First-principles data

Bi2O2S (I4/mmm), (101) surface, 3.7 Å film by HSE06@PBE -> computed smallest direct gap 3.048 eV
GaAlAsP (Cm) by HSE06@PBE -> computed smallest direct gap 2.373 eV
Al2AsSb (11-20) (R3m), d_slab = 4.2 Å by HSE06@PBE -> computed smallest direct gap 2.458 eV
CdHgZnSe3 (11-20) (P3m1), d_slab = 6.3 Å by HSE06 -> computed smallest direct gap 2.172 eV
3C-SiC (110), d_slab = 4.6 Å, hydrogen termination by HSE06@PBE -> computed smallest direct gap 3.859 eV; vs measured: bulk SiC (3C, F-43m): smallest direct gap 6.0 eV (298 K)
InAlTe3 (0001) (R-3), d_slab = 19.5 Å by PBE+D3(BJ) -> computed smallest direct gap 0.390 eV
ZrTiO4 (I-4m2), (100) surface, 7.8 Å film by HSE06 -> computed smallest direct gap 4.937 eV; vs measured: bulk ZrTiO4 (alloy, Pbcn): band gap 3.65 eV (diffuse reflectance at room temperature)
GeSi3 (R3m), (11-20) surface, 9.7 Å film, hydrogen-capped by HSE06@PBE -> computed smallest direct gap 1.648 eV